Relaxed structures from a DFT study of Si on Se's site in ZnSe (F-43m)

They can include metastable forms and reference structures, such as a clean host or a free molecule. Learned potentials proposed many of the starting structures, and made any amorphous part.

A periodic cell (Se26SiZn27, charge +2), relaxed in r2SCAN:
54
Lattice="-8.4998 0 8.4998 0 8.4998 8.4998 -8.4998 8.4998 0" pbc="T T T"
Zn -2.804 0.021 2.82
Zn -3.1 5.813 3.083
Zn -5.463 8.133 3.137
Zn -8.615 11.543 3.341
Se -4.24 4.088 4.265
Se -7.109 6.928 4.367
Se -9.897 9.843 4.373
Zn -3.032 8.395 5.468
Zn -5.666 0.069 5.725
Zn -5.617 5.477 5.721
Zn -11.348 5.686 5.672
Zn -8.478 14.213 5.739
Zn -8.456 8.446 5.787
Zn -11.312 11.294 5.809
Zn -5.649 11.306 5.758
Se -7.216 4.029 7.063
Se -9.929 7.041 7.148
Se -4.286 7.007 7.052
Se -7.058 9.889 7.136
Se -9.876 12.759 7.109
Se -12.793 9.963 7.239
Zn -2.887 11.179 8.372
Zn -8.419 5.67 8.454
Zn -2.672 5.826 8.462
Zn -11.301 8.525 8.523
Zn -5.648 8.452 8.511
Zn -8.493 11.322 8.517
Zn -5.757 14.13 8.464
Zn -13.896 11.407 8.934
Si -7.652 2.333 8.962
Se -9.494 3.742 9.706
Se -12.774 7.026 9.874
Se -7.068 7.041 9.921
Se -9.904 9.909 9.936
Se -4.245 9.884 9.911
Se -7.099 12.737 9.925
Se -9.791 15.765 9.87
Se -12.545 12.994 10.006
Zn -8.49 8.477 11.295
Zn -5.717 11.274 11.285
Zn -11.293 11.358 11.306
Zn -8.527 14.199 11.26
Zn -14.096 14.279 11.386
Se -12.862 9.974 12.627
Se -9.9 7.018 12.709
Se -7.099 9.875 12.731
Se -9.955 12.821 12.7
Se -12.712 15.679 12.816
Se -15.458 12.841 12.866
Zn -8.654 11.262 13.99
Se -10.16 9.837 15.273
Se -12.734 12.764 15.61
Se -15.598 15.66 15.615
Zn -8.578 8.743 16.781

A periodic cell (Se26SiZn27, charge +2), relaxed in r2SCAN with forces of up to 0.10 eV/Å left:
54
Lattice="-8.4998 0 8.4998 0 8.4998 8.4998 -8.4998 8.4998 0" pbc="T T T"
Zn -5.715 5.715 0.041
Zn -8.499 5.726 2.821
Zn -11.29 8.488 2.871
Zn -3.361 6.145 3.057
Zn -8.092 11.007 3.447
Se -4.245 4.236 4.181
Se -7.138 7.169 4.257
Se -9.898 9.784 4.448
Zn -2.951 8.429 5.524
Zn -5.658 5.712 5.565
Zn -2.801 2.887 5.661
Zn -0.077 5.633 5.656
Zn -11.292 5.643 5.75
Zn -8.504 8.377 5.909
Zn -5.532 11.357 5.916
Se -7.072 4.219 6.917
Se -12.729 9.856 7.023
Se -4.28 7.065 7.061
Se -9.93 12.743 7.121
Se -7.056 9.892 7.185
Se -9.917 6.945 7.312
Zn -5.427 3.037 8.202
Zn -8.316 5.557 8.529
Zn -2.818 5.731 8.477
Zn -2.717 11.176 8.49
Zn -8.5 11.332 8.536
Zn -11.353 8.51 8.575
Zn -5.634 8.477 8.564
Si -16.184 10.209 9.612
Se -9.213 3.497 9.881
Se -13.078 7.396 9.936
Se -9.936 9.923 9.939
Se -12.759 12.738 9.909
Se -7.106 12.774 9.924
Se -9.855 15.674 9.865
Se -7.047 7.016 9.975
Se -4.184 9.89 9.956
Zn -8.513 8.494 11.285
Zn -5.684 11.332 11.259
Zn -14.596 8.993 11.381
Zn -11.341 11.338 11.355
Zn -14.123 14.153 11.394
Se -9.944 7.029 12.657
Se -7.062 9.882 12.675
Se -9.929 12.8 12.712
Se -12.835 9.989 12.757
Se -12.671 15.535 12.784
Se -15.426 12.774 12.967
Zn -8.528 11.295 14.003
Zn -5.671 8.467 14.077
Se -10.02 9.869 15.321
Se -15.588 15.546 15.487
Se -12.624 12.785 15.804
Zn -8.569 8.502 16.672

A periodic cell (Se26SiZn27, charge +1, atomic moments summing to 0.5 μB), relaxed in r2SCAN with forces of up to 0.13 eV/Å left:
54
Lattice="-8.4998 0 8.4998 0 8.4998 8.4998 -8.4998 8.4998 0" pbc="T T T"
Zn -8.488 5.683 2.825
Zn -2.846 5.667 2.847
Se -4.245 4.214 4.249
Se -9.868 9.888 4.208
Se -7.061 7.073 4.253
Zn -2.828 2.837 5.665
Zn -11.332 5.672 5.664
Zn -5.647 5.663 5.655
Zn -8.463 8.486 5.676
Zn -2.829 8.456 5.668
Zn -5.633 11.315 5.692
Zn -8.511 14.164 5.679
Se -7.126 4.255 7.061
Se -9.927 7.102 7.075
Se -4.248 7.052 7.092
Se -12.787 9.887 7.122
Se -7.071 9.908 7.089
Se -9.909 12.713 7.088
Zn -5.647 2.961 8.442
Zn -8.509 0.103 8.456
Zn -14.168 5.682 8.512
Zn -8.506 5.706 8.492
Zn -11.328 8.488 8.538
Zn -5.661 8.496 8.498
Zn -8.483 11.319 8.515
Zn -2.852 11.321 8.473
Zn -11.314 14.165 8.488
Se -9.925 4.25 9.879
Se -12.757 7.084 9.943
Se -7.08 7.081 9.916
Si -15.569 9.785 9.927
Se -9.911 9.909 9.925
Se -4.25 9.911 9.907
Se -12.745 12.737 9.947
Se -7.08 12.748 9.917
Se -9.897 15.59 9.894
Zn -5.657 5.7 11.336
Zn -8.499 8.497 11.333
Zn -2.835 8.492 11.295
Zn -5.676 11.323 11.318
Zn -8.534 2.97 11.369
Zn -14.156 8.589 11.371
Zn -11.317 11.314 11.358
Se -9.906 7.053 12.746
Se -7.089 9.912 12.743
Se -9.916 12.769 12.737
Se -12.702 9.905 12.798
Se -15.538 12.745 12.765
Se -12.736 15.599 12.752
Zn -8.529 11.323 14.134
Zn -5.695 8.49 14.151
Se -9.957 9.915 15.535
Se -12.75 12.77 15.588
Se -15.593 15.58 15.586

A periodic cell (Se26SiZn27, charge +2), relaxed in r2SCAN:
54
Lattice="-8.4998 0 8.4998 0 8.4998 8.4998 -8.4998 8.4998 0" pbc="T T T"
Zn -5.687 5.686 0.013
Zn -8.489 5.719 2.815
Zn -2.854 5.671 2.853
Zn -0.304 3.126 3.119
Se -7.071 7.14 4.228
Se -4.267 4.24 4.259
Se -9.954 9.877 4.283
Zn -5.657 5.709 5.636
Zn -2.865 2.863 5.691
Zn -11.341 5.688 5.659
Zn -0.034 5.671 5.678
Zn -2.847 8.442 5.661
Zn -8.467 8.51 5.708
Zn -5.657 11.326 5.722
Se -7.129 4.261 7.05
Se -9.914 7.085 7.074
Se -4.27 7.079 7.102
Se -12.788 9.841 7.116
Se -7.09 9.932 7.11
Se -9.927 12.737 7.1
Zn -5.502 3.05 8.302
Zn -8.494 5.706 8.501
Zn -2.805 5.71 8.482
Zn -11.289 8.474 8.54
Zn -5.683 8.515 8.509
Zn -8.497 11.348 8.528
Zn -2.909 11.333 8.476
Si -15.366 9.553 9.689
Se -9.95 4.255 9.867
Se -12.762 7.097 9.932
Se -7.097 7.091 9.915
Se -9.912 9.918 9.922
Se -4.284 9.936 9.915
Se -12.74 12.749 9.946
Se -7.092 12.777 9.922
Se -9.892 15.654 9.896
Zn -5.687 5.703 11.309
Zn -8.507 8.509 11.33
Zn -2.885 8.515 11.294
Zn -11.29 11.337 11.347
Zn -5.698 11.352 11.329
Zn -14.065 8.613 11.417
Se -9.916 7.069 12.742
Se -7.098 9.92 12.737
Se -9.915 12.808 12.726
Se -12.754 15.581 12.73
Se -12.686 9.959 12.817
Se -15.548 12.752 12.772
Zn -5.712 8.478 14.109
Zn -8.528 11.345 14.102
Se -10.008 9.971 15.495
Se -12.769 12.797 15.583
Se -15.605 15.602 15.59
Zn -8.603 8.628 16.856

A periodic cell (Se63SiZn64, charge +2), relaxed in r2SCAN:
128
Lattice="-11.333 0 11.333 0 11.333 11.333 -11.333 11.333 0" pbc="T T T"
Zn -5.678 5.672 0.006
Zn -8.5 5.671 2.834
Zn -2.863 5.682 2.844
Zn -11.308 8.538 2.815
Zn -5.645 8.48 2.878
Zn -0.304 3.14 3.138
Se -9.878 9.964 4.223
Se -4.255 4.244 4.257
Se -7.081 7.075 4.261
Se -12.766 12.716 4.272
Zn -11.322 5.688 5.64
Zn -2.87 2.85 5.707
Zn -5.662 5.668 5.674
Zn -14.157 8.515 5.658
Zn -8.471 8.517 5.66
Zn -2.832 8.474 5.667
Zn -11.284 11.332 5.698
Zn -5.622 11.298 5.707
Zn -8.468 14.145 5.72
Zn -11.343 17.016 5.701
Se -7.091 4.239 7.087
Se -9.912 7.102 7.068
Se -4.251 7.071 7.09
Se -12.737 9.93 7.077
Se -7.075 9.909 7.097
Se -15.608 12.743 7.112
Se -9.906 12.756 7.11
Se -12.753 15.577 7.095
Zn -5.669 2.866 8.504
Zn -14.165 5.676 8.49
Zn -8.48 5.702 8.465
Zn -2.838 5.67 8.5
Zn -16.997 8.504 8.498
Zn -11.326 8.513 8.501
Zn -5.661 8.49 8.498
Zn -0.044 8.484 8.482
Zn -14.15 11.338 8.513
Zn -8.487 11.331 8.516
Zn -2.877 11.3 8.451
Zn -11.332 14.175 8.522
Zn -5.67 14.169 8.502
Zn -8.505 17.004 8.513
Se -9.954 4.255 9.895
Se -12.748 7.09 9.912
Se -7.084 7.077 9.923
Se -15.575 9.915 9.916
Se -9.914 9.92 9.917
Se -4.258 9.912 9.913
Se -12.744 12.751 9.923
Se -7.082 12.757 9.919
Se -15.583 15.572 9.93
Se -9.917 15.591 9.924
Se -12.756 18.411 9.921
Se -18.459 12.682 9.965
Zn -8.359 3.025 11.174
Zn -11.323 5.718 11.335
Zn -5.633 5.697 11.316
Zn -14.159 8.503 11.342
Zn -8.493 8.522 11.327
Zn -2.821 8.523 11.307
Zn -11.327 11.335 11.341
Zn -5.68 11.333 11.323
Zn -14.147 14.165 11.342
Zn -8.501 14.172 11.337
Zn -2.89 14.152 11.302
Zn -11.329 17.005 11.338
Zn -8.499 19.817 11.341
Zn -16.955 11.292 11.382
Si -20.974 12.387 12.474
Se -12.767 4.25 12.704
Se -9.915 7.105 12.749
Se -7.082 9.92 12.748
Se -4.272 12.758 12.741
Se -12.742 15.587 12.749
Se -15.565 18.436 12.747
Se -12.708 21.308 12.715
Se -15.588 7.087 12.753
Se -18.412 9.9 12.77
Se -12.747 9.914 12.753
Se -15.564 12.743 12.76
Se -9.914 12.752 12.751
Se -18.408 15.576 12.784
Se -7.087 15.591 12.753
Se -9.916 18.423 12.754
Zn -2.86 11.337 14.121
Zn -8.503 5.717 14.157
Zn -11.343 8.511 14.177
Zn -5.666 8.515 14.16
Zn -14.149 11.325 14.178
Zn -8.504 11.336 14.163
Zn -19.719 11.43 14.228
Zn -16.945 14.157 14.189
Zn -11.328 14.17 14.165
Zn -5.684 14.177 14.167
Zn -14.139 17.018 14.157
Se -12.746 7.063 15.583
Se -15.566 9.902 15.594
Se -9.918 9.915 15.581
Se -12.745 12.75 15.581
Se -7.086 12.753 15.58
Se -21.203 15.583 15.604
Se -15.56 15.608 15.578
Se -9.912 15.588 15.579
Se -18.411 18.424 15.581
Se -12.727 18.457 15.56
Se -15.573 21.264 15.57
Se -18.336 12.766 15.652
Zn -8.508 8.505 16.992
Zn -11.342 11.326 16.984
Zn -5.675 11.34 16.984
Zn -14.158 14.169 16.988
Zn -8.505 14.167 16.983
Zn -16.991 17.008 16.998
Se -12.757 9.903 18.403
Se -9.923 12.745 18.399
Se -15.581 12.764 18.411
Se -18.409 15.602 18.425
Se -12.748 15.61 18.389
Se -21.251 18.423 18.426
Se -15.574 18.432 18.407
Se -18.413 21.249 18.407
Zn -8.542 11.297 19.789
Zn -11.356 14.164 19.771
Se -12.825 12.776 21.162
Se -15.593 15.604 21.241
Se -18.418 18.427 21.252
Se -21.262 21.24 21.254
Zn -11.399 11.441 22.53
